formula & space group & system & method & result & experimental value \\
\hline
orthorhombic YbPdInGa & Pnma, No. 62 & - & r²SCAN & bulk modulus 82 GPa & - \\
rhombohedral Gd2NH & R-3m, No. 166 & - & r²SCAN & shear modulus 32 GPa; Young's modulus 87 GPa & - \\
tetragonal MgF2 (magnesium difluoride) & I41/amd, No. 141 & - & GGA-PBEsol & formation energy -3.5 eV per atom & MgF2 (P42/mnm): formation enthalpy -1124 kJ/mol (298 K, fluorine bomb calorimetry) \\
orthorhombic LiCa2CeSeS3 & Pnma, No. 62 & - & r²SCAN & formation energy -2.2 eV per atom & - \\
cubic Sc2GeSe4 & Fd-3m, No. 227 & - & HSE & calculated least direct gap 1.30 eV & - \\
pyrochlore lutetium stannate & - & - & HSE & calculated band gap 4.4 eV & - \\
hexagonal ZrTe2 (zirconium(IV) telluride) & P63mc, No. 186 & - & r2SCAN+rVV10 & formation energy -1.1 eV per atom & ZrTe2 (P-3m1): formation enthalpy -294.1 kJ/mol (powder, 298.15 K, fluorine combustion calorimetry) \\
trigonal NiTe3 & P-3m1, No. 164 & - & r2SCAN+rVV10 & density 7.41 g/cm³; cohesive energy 3.21 eV/atom; states at Fermi level 0.431 per eV per atom & - \\
orthorhombic Y6CoV5O24 & F222, No. 22 & - & r2SCAN+U & bulk modulus 137 GPa & - \\
tetragonal Mg3BN3 (magnesium boronitride) & P4/mmm, No. 123 & - & r²SCAN & density 2.80 g/cm³; energy above competing phases 65 meV/atom; cohesive energy 4.66 eV/atom & Mg3BN3 (tetragonal, high-pressure phase): density 2.8 g/cm³ (calculated from lattice parameters) \\
monoclinic Ba2Ir3O10 & C2/m, No. 12 & - & r²SCAN & magnetic moment 0.0 μB per atom & - \\
monoclinic FeGa7(BAs4O16)(AsO4)5 & C2, No. 5 & - & r2SCAN+U & formation energy -1.7 eV per atom & - \\
monoclinic Sr2Cd2Bi3 & C2/m, No. 12 & - & r2SCAN+rVV10 & bulk modulus 36 GPa & - \\
monoclinic ZnSi4N4 & P21/c, No. 14 & - & r²SCAN & formation energy -0.7 eV per atom & - \\
rhombohedral NbSiSe3 & R-3, No. 148 & - & r2SCAN+rVV10 & exfoliation energy 20.1 meV/Å² & - \\
triclinic Er6IrI10 & P-1, No. 2 & - & r2SCAN+rVV10 & volume 36 Å³ per atom & - \\
triclinic CuFe2Mo3O12 & P-1, No. 2 & - & r2SCAN+U & density 3.74 g/cm³; energy above competing phases 36 meV/atom & - \\
(0001) rhombohedral CuBe7Zn4 surface & R3m, No. 160 & - & RPBE & adsorption energy of OH by RPBE -1.71 eV; adsorption energy of Cl by RPBE -1.55 eV; adsorption energy of Cl less that of OH by RPBE 0.16 eV & - \\
cubic Ba2In2Te3 & I213, No. 199 & - & r2SCAN+rVV10 & magnetic moment 0.0 μB per atom & - \\
Pt2B & R3m & (02-21) surface & r²SCAN & surface energy 1.3 J/m² & - \\
triclinic Bi23IrO36 & P1, No. 1 & - & r²SCAN & density 9.50 g/cm³; energy above competing phases 31 meV/atom; cohesive energy 3.91 eV/atom & - \\
rhombohedral Rb4Hf3Te8 & R-3m, No. 166 & - & r2SCAN+rVV10 & magnetic moment 0.0 μB per atom & - \\
orthorhombic CsKIn2F6 & Pmn21, No. 31 & - & HSE & calculated least direct gap 4.31 eV; calculated band gap with spin-orbit coupling 4.30 eV & - \\
(310) cubic NaCu3Mn4O12 surface & Im-3, No. 204 & - & r²SCAN & surface energy 1.4 J/m² & - \\
Co3RuAl4 & R-3m & - & r²SCAN & spin polarisation of the current, negative for the minority spin 0.00 %; lowest plasma frequency of any direction 3.99 eV; highest plasma frequency of any direction 4.63 eV; resistivity times mean free path 17.1 10⁻¹⁶ Ω m²; resistivity times mean free path, along the best axis 15.7 10⁻¹⁶ Ω m²; resistivity times mean free path, along the worst axis 20.7 10⁻¹⁶ Ω m² & - \\
(310) cubic Sm3Ni3Sb4 surface & I-43d, No. 220 & no spin & r²SCAN & surface energy 1.1 J/m² & - \\
(110) CsCl-type LiPd surface & Pm-3m, No. 221 & - & r²SCAN & work function 3.9 eV & - \\
tetragonal Bi2MgO4 & P4/ncc, No. 130 & - & r²SCAN & magnetic moment 0.0 μB per atom & - \\
monoclinic Ag4Hg4V3O12(AsO4) & C2, No. 5 & - & r²SCAN & formation energy -1.3 eV per atom & - \\
orthorhombic Cd2GeAs4 & Pnma, No. 62 & - & r²SCAN & shear modulus 22 GPa; Young's modulus 58 GPa & - \\
triclinic CaGe2O5 & - & hydrogen in an interstitial position & the study of a defect (r2SCAN, against HSE06's band edges) & defect's formation energy in mid-gap, under the growth that favours it 0.27 eV & - \\
rhombohedral Sc5Tl2B8 & R-3m, No. 166 & - & r2SCAN+rVV10 & density 6.33 g/cm³; energy above competing phases 45 meV/atom; cohesive energy 5.82 eV/atom; states at Fermi level 0.34 per eV per atom & - \\